First-principles data

[r2SCAN] AlB2-type TiB2, -3% isotropic strain within the (0001) plane: ab-plane electron-phonon resistivity at 300 K = 4.705 μΩ-cm, phonon-induced electrical resistivity in the c direction at 300 K = 5.652 μΩ-cm, electron-phonon coupling strength λ = 0.103, mean free path of electrons at 300 K = 47.11 nm [experimental value: unstrained TiB2 (C32 hexagonal, P6/mmm): resistivity 9 μΩ cm; unstrained TiB2 (P6/mmm): resistivity 6.5 μΩ cm (single crystal, along c, 293 K)]
[PBEsol] ZrHfC2 in P4/mmm: ab-plane electron-phonon resistivity at 300 K = 15.79 μΩ-cm, phonon-induced electrical resistivity in the c direction at 300 K = 15.64 μΩ-cm, electron-phonon coupling strength λ = 0.175, mean free path of electrons at 300 K = 22.45 nm
[PBEsol] rock-salt TiN in Fm-3m, ε_[111] = -1%, uniaxial: ab-plane electron-phonon resistivity at 300 K = 14.02 μΩ-cm, phonon-induced electrical resistivity in the c direction at 300 K = 13.63 μΩ-cm, electron-phonon coupling strength λ = 0.665, mean free path of electrons at 300 K = 4.431 nm [experimental value: unstrained TiN (Fm-3m): resistivity 25 μΩ cm (bulk); unstrained TiN (face-centred cubic, Fm-3m): resistivity 21.7 μΩ cm]
[PBEsol] B2 CoAl, ε_biax = +1.6% in the (001) plane, all other strains zero: ab-plane electron-phonon resistivity at 300 K = 4.264 μΩ-cm, phonon-induced electrical resistivity in the c direction at 300 K = 4.430 μΩ-cm, electron-phonon coupling strength λ = 0.069, mean free path of electrons at 300 K = 57.30 nm [experimental value: unstrained CoAl (Pm-3m): resistivity 14 μΩ cm (295 K); unstrained CoAl (Pm-3m): resistivity 16.6 μΩ cm]
[r2SCAN] 3R-CaSi2 in R-3m (remark: doubtful): ab-plane electron-phonon resistivity at 300 K = 49.90 μΩ-cm, phonon-induced electrical resistivity in the c direction at 300 K = 33.12 μΩ-cm, electron-phonon coupling strength λ = 0.157, mean free path of electrons at 300 K = 15.19 nm [experimental value: resistivity 33.2 μΩ cm (3-layer polytype, polycrystal, 273 K)]
[PBEsol] hexagonal close-packed Zn, under 10 GPa: ab-plane electron-phonon resistivity at 300 K = 5.744 μΩ-cm, phonon-induced electrical resistivity in the c direction at 300 K = 4.371 μΩ-cm, electron-phonon coupling strength λ = 0.284, mean free path of electrons at 300 K = 21.91 nm [experimental value: Zn (P63/mmc) at ambient pressure: resistivity 5.8 μΩ cm (single crystal, in the basal plane, 273 K), resistivity 6 μΩ cm (along c, heading says room temperature, text says near 0 C), electron–phonon coupling constant 0.38 (by McMillan's formula, from measured Tc with mu* = 0.13)]
[PBEsol] Au5Ag in R32: ab-plane electron-phonon resistivity at 300 K = 3.386 μΩ-cm, phonon-induced electrical resistivity in the c direction at 300 K = 3.740 μΩ-cm, electron-phonon coupling strength λ = 0.197, mean free path of electrons at 300 K = 27.68 nm
[PBEsol] Pt3Ir in P-6m2: ab-plane electron-phonon resistivity at 300 K = 20.02 μΩ-cm, phonon-induced electrical resistivity in the c direction at 300 K = 25.29 μΩ-cm, electron-phonon coupling strength λ = 0.949, mean free path of electrons at 300 K = 2.953 nm
[r2SCAN] Ti2InN in P63/mmc: ab-plane electron-phonon resistivity at 300 K = 33.24 μΩ-cm, phonon-induced electrical resistivity in the c direction at 300 K = 35.72 μΩ-cm, electron-phonon coupling strength λ = 0.439, mean free path of electrons at 300 K = 6.670 nm
[PBEsol] face-centered cubic Pt, -1.2% isotropic strain within the (001) plane: ab-plane electron-phonon resistivity at 300 K = 7.878 μΩ-cm, phonon-induced electrical resistivity in the c direction at 300 K = 7.673 μΩ-cm, electron-phonon coupling strength λ = 0.535, mean free path of electrons at 300 K = 6.070 nm [experimental value: unstrained Pt (Fm-3m): resistivity 9.8 μΩ cm (293 K, conductivity), resistivity 10 μΩ cm (293 K, wire), electron–phonon coupling constant 0.6 (empirical, from tunnelling, Tc and specific heat)]
[r2SCAN] trigonal Ti2C in R-3m: ab-plane electron-phonon resistivity at 300 K = 24.81 μΩ-cm, phonon-induced electrical resistivity in the c direction at 300 K = 50.05 μΩ-cm, electron-phonon coupling strength λ = 0.403, mean free path of electrons at 300 K = 4.656 nm
[r2SCAN] WC-type MoP, under 6 GPa: ab-plane electron-phonon resistivity at 300 K = 11.41 μΩ-cm, phonon-induced electrical resistivity in the c direction at 300 K = 8.315 μΩ-cm, electron-phonon coupling strength λ = 0.272, mean free path of electrons at 300 K = 11.53 nm
[r2SCAN] B2 MgLa, ε_[001] = +2%, uniaxial: ab-plane electron-phonon resistivity at 300 K = 63.27 μΩ-cm, phonon-induced electrical resistivity in the c direction at 300 K = 58.69 μΩ-cm, mean free path of electrons at 300 K = 2.851 nm
[PBEsol] Cu3Au-type PtCu3, ε_biax = +1.5% in the (111) plane, all other strains zero (remark: doubtful): ab-plane electron-phonon resistivity at 300 K = 3.700 μΩ-cm, phonon-induced electrical resistivity in the c direction at 300 K = 3.407 μΩ-cm, electron-phonon coupling strength λ = 0.126, mean free path of electrons at 300 K = 27.21 nm [experimental value: unstrained PtCu3 (ordered L1_2, Pm-3m): resistivity 2.7 μΩ cm (298 K, phonon part only, residual resistivity subtracted)]
[PBEsol] PdCuSnSb in P3m1, on the lattice of PdAuSnSb: ab-plane electron-phonon resistivity at 300 K = 13.45 μΩ-cm, phonon-induced electrical resistivity in the c direction at 300 K = 21.37 μΩ-cm, electron-phonon coupling strength λ = 0.532, mean free path of electrons at 300 K = 7.549 nm
[PBEsol] hexagonal close-packed Y, under 3 GPa: ab-plane electron-phonon resistivity at 300 K = 72.67 μΩ-cm, phonon-induced electrical resistivity in the c direction at 300 K = 34.66 μΩ-cm, electron-phonon coupling strength λ = 0.833, mean free path of electrons at 300 K = 1.877 nm [experimental value: Y (P63/mmc) at ambient pressure: resistivity 72.5 μΩ cm (in the basal plane, 295 K, handbook value); Y (α, P63/mmc) at ambient pressure: resistivity 35.5 μΩ cm (single crystal, along c, 298 K), electron–phonon coupling constant 0.3]
[r2SCAN] rock-salt TiC in Fm-3m, -1.2% isotropic strain within the (001) plane: ab-plane electron-phonon resistivity at 300 K = 10.66 μΩ-cm, phonon-induced electrical resistivity in the c direction at 300 K = 11.60 μΩ-cm, electron-phonon coupling strength λ = 0.197, mean free path of electrons at 300 K = 24.88 nm [experimental value: unstrained TiC (Fm-3m): resistivity 50 μΩ cm (293 K, density 4.5 g/cm3)]
[PBEsol] NbWC2 in P-6m2: ab-plane electron-phonon resistivity at 300 K = 21.84 μΩ-cm, phonon-induced electrical resistivity in the c direction at 300 K = 98.14 μΩ-cm, electron-phonon coupling strength λ = 0.539, mean free path of electrons at 300 K = 4.708 nm
[PBEsol] Zr2TiC3 in P-3m1: ab-plane electron-phonon resistivity at 300 K = 17.42 μΩ-cm, phonon-induced electrical resistivity in the c direction at 300 K = 15.32 μΩ-cm, electron-phonon coupling strength λ = 0.191, mean free path of electrons at 300 K = 19.40 nm
[PBEsol] Ti2AlN in P6_3/mmc, -1% isotropic strain within the (0001) plane: ab-plane electron-phonon resistivity at 300 K = 15.61 μΩ-cm, phonon-induced electrical resistivity in the c direction at 300 K = 21.60 μΩ-cm, electron-phonon coupling strength λ = 0.242, mean free path of electrons at 300 K = 9.186 nm [experimental value: unstrained Ti2AlN (P63/mmc): resistivity 25 μΩ cm (ceramic), resistivity 34.3 μΩ cm (300 K, residual resistivity ratio 2.8)]
[PBEsol] ZrTa2C3 in P-3m1: ab-plane electron-phonon resistivity at 300 K = 17.62 μΩ-cm, phonon-induced electrical resistivity in the c direction at 300 K = 16.26 μΩ-cm, electron-phonon coupling strength λ = 0.582, mean free path of electrons at 300 K = 6.063 nm
[r2SCAN] W2VN3 in P-6m2 (remark: doubtful): ab-plane electron-phonon resistivity at 300 K = 24.23 μΩ-cm
[PBEsol] Ta in Im-3m, +0.5% isotropic strain within the (001) plane: ab-plane electron-phonon resistivity at 300 K = 12.71 μΩ-cm, phonon-induced electrical resistivity in the c direction at 300 K = 12.41 μΩ-cm, electron-phonon coupling strength λ = 0.946, mean free path of electrons at 300 K = 3.665 nm [experimental value: unstrained Ta (Im-3m): resistivity 13.5 μΩ cm (298 K), electron–phonon coupling constant 0.78 (inversion of superconducting tunnelling spectra); unstrained Ta (bcc, Im-3m): resistivity 13.1 μΩ cm (300 K)]
[PBEsol] Ta2Si in I4/mcm, under 4 GPa: ab-plane electron-phonon resistivity at 300 K = 43.47 μΩ-cm, phonon-induced electrical resistivity in the c direction at 300 K = 26.00 μΩ-cm, electron-phonon coupling strength λ = 0.357, mean free path of electrons at 300 K = 5.516 nm [experimental value: Ta2Si (I4/mcm) at ambient pressure: resistivity 124 μΩ cm (293 K)]